Computed values

- copper(I) tetracyanoborate in P-43m, No. 215, -1.6% isotropic strain within the (001) plane: r2SCAN+D4 lowest optical phonon at the zone centre (negative if imaginary) 74.66 cm⁻¹, mean electronic relative permittivity 3.151, long-wavelength refractive index (mean over directions) 1.775, birefringence (extraordinary less ordinary index) 0.033
- CoMg2Sn in P6_3/mmc, No. 194, uniaxial strain ∥ [11-20]: -1%: HSE06 hybrid DFT volume 17.8 Å³ per atom
- BiCa2O6Sb in R-3, No. 148: vdW-DF volume 15.4 Å³ per atom
- AlPdSb in F-43m, No. 216: optPBE-vdW density of states within about 0.2 eV of the Fermi level 0.302 states/eV per atom, mean Fermi velocity 8.535 10⁵ m/s
- Al3As2GaPSb in Pm, No. 6, +1% isotropic strain within the (001) plane: DFT (PBEsol) energy relative to the unstrained cell 2.143 meV/atom, mean in-plane stress, positive in tension 1.430 GPa
- HfSi2V2Zr in I4mm, No. 107: r2SCAN meta-GGA lowest optical phonon at the zone centre (negative if imaginary) 133.6 cm⁻¹
- Mg3OZn in Pm-3m, No. 221: r2SCAN meta-GGA volume 15.1 Å³ per atom
- BaK2O8W2 in R-3m, No. 166: HSE06 hybrid DFT computed band gap 6.44 eV
- RhSrZn in P-6m2, No. 187: HSE06 hybrid DFT (remark: without LO-TO splitting) highest zone-center phonon 218 cm⁻¹
- aluminum nitride in F-43m, No. 216, uniaxial strain ∥ [111]: -1.5%: DFT (PBEsol) volume 10.4 Å³ per atom; vs measured: unstrained AlN (P63mc): volume 10.43 Å³/atom (diffraction)
- AsMg2PSr in P3m1, No. 156: PET-OMat-S (machine-learned potential) (remark: without LO-TO splitting) highest zone-center phonon 290 cm⁻¹
- BiNa2SbSe4 in P2/m, No. 10: HSE06 hybrid DFT computed band gap 1.27 eV
- O3RbRu in R-3m, No. 166: DFT (PBEsol) volume 15.0 Å³ per atom
- GaO2SY in P4mm, No. 99, keeping the YAlO2S lattice: optB88-vdW computed smallest direct gap 2.104 eV
- KNaO in P4/nmm, No. 129: TPSS volume 16.9 Å³ per atom
- TaRu2Cu in I-4m2, on the lattice of TaRu2Pt: r2SCAN+rVV10 density of states within about 0.2 eV of the Fermi level 0.758 states/eV per atom, mean Fermi velocity 3.197 10⁵ m/s, spin polarisation near the Fermi level 16.43 %, largest spin moment on one atom 0.835 μB